In the lab, BiTeBr (polar trigonal layered, P3m1) shows a band gap of 0.6 eV (optical spectroscopy). We ran evGW0@r²SCAN on BiTeBr (P21/m) and found that its calculated band gap is 2.13 eV.
When hexagonal Ti₂Zn (P6̄2m, No. 189) is calculated with r2SCAN, the calculated band gap is 0.00 eV.
We ran TPSS on cubic CsF₆FrPb₂ (Fm3̄m, No. 225) ((111) biaxial strain, ε = -2.4%) and found that its calculated smallest direct gap is 2.820 eV.
When ScAg5Si (P4/mmm) is calculated with LDA, the calculated band gap is 0.00 eV.
When trigonal As₂Sn₂Te₅ (P3̄m1, No. 164) ((0001) biaxial strain, ε = +2%) is calculated with HSE06 (remark: doubtful: the k-points may have missed a band edge, or a crossing of bands), the calculated band gap is 0.29 eV.
We ran r2SCAN on triclinic C₂HfNbTa₂ (P1̄, No. 2) and found that its formation energy is -0.71 eV per atom.
We ran LDA on Zr3TaN (Pm-3m) and found that its volume is 17.2 Å³ per atom.
We ran PBEsol on tetragonal Al₄GeIr₅ (P4/mmm, No. 123) (uniaxial strain ε = +1% along [110]) and found that its volume is 13.6 Å³ per atom.
We ran PET-OMat-S+D3(BJ) (machine-learned potential) on monoclinic AlN₃Sc₂ (C2/c, No. 15) and found that its volume is 10.3 Å³ per atom.
When monoclinic Ag₂Ba₂S₂Se₃TeY₂ (Cm, No. 8) is calculated with r2SCAN, the mean electron effective mass is 0.57 electron masses.
We ran r²SCAN+SOC on orthorhombic Br₂CdCs₄Hg (Amm2, No. 38) and found that its volume is 51.4 Å³ per atom.
When WMoRu5Ag (Amm2) is calculated with r²SCAN+SOC, the density of states within about 0.2 eV of the Fermi level is 0.742 states/eV per atom.
We ran r²SCAN+D3(BJ) on tetragonal BrI₂Li₂Na (I4/mmm, No. 139) (under 4 GPa) and found that its calculated smallest direct gap is 5.487 eV.
We ran r2SCAN on monoclinic Al₄GeO₈ (C2/m, No. 12) (+2% strain along the [100] axis, no transverse cell relaxation) and found that its mean distance to the nearest neighbour is 1.800 Å, its shortest distance from Al to its first shell of neighbours is 1.751 Å and its longest distance from Al to its first shell of neighbours is 2.038 Å.
When tetragonal Pd₂Sc₃Zn (P4/mmm, No. 123) is calculated with PET-OMat-S (machine-learned potential) (remark: without LO-TO splitting), the highest zone-center phonon frequency is 243 cm⁻¹.
When orthorhombic Ag₂GeSeTe₂ (Cmc2₁, No. 36) is calculated with LDA (remark: without LO-TO splitting), the highest zone-center phonon frequency is 234 cm⁻¹.
When tetragonal AlGaSrTe₄ (P4/nbm, No. 125) is calculated with PBEsol+D3, the formation energy is -0.81 eV per atom.
When orthorhombic AgCdCsSe₂ (Cmme, No. 67) is calculated with PBEsol, the static dielectric constant is 11.1.
When rhombohedral Cd₃HgSe₄ (R3m, No. 160) (at the lattice parameters of Cd₃HgS₄) is calculated with DD-r²SCANH, the calculated band gap is 1.34 eV.
We ran revTPSS on tetragonal Mo₃Ru (P4/mmm, No. 123) and found that its volume is 15.1 Å³ per atom.
When trigonal BaFeO₆Ru (P312, No. 149) is calculated with LDA (remark: doubtful), the calculated band gap is 0.00 eV.
We ran PBEsol on L10 AuCu (uniaxial strain ε = +2% along [110]) and found that its calculated band gap is 0.00 eV.
We ran WC on monoclinic Ag₂Cl₄Pb (C2/m, No. 12) (remark: without LO-TO splitting) and found that its highest zone-center phonon frequency is 229 cm⁻¹.
Experiment gives MnCo2Ge (Fm-3m) at ambient pressure an ordered moment of 3.25 μB (for Mn, XMCD). When MnCo2Ge (Fm-3m) (at 10 GPa) is calculated with HISS, the density of states within about 0.2 eV of the Fermi level is 0.487 states/eV per atom, the spin polarisation near the Fermi level is -42.43 % and the largest spin moment on one atom is 3.749 μB.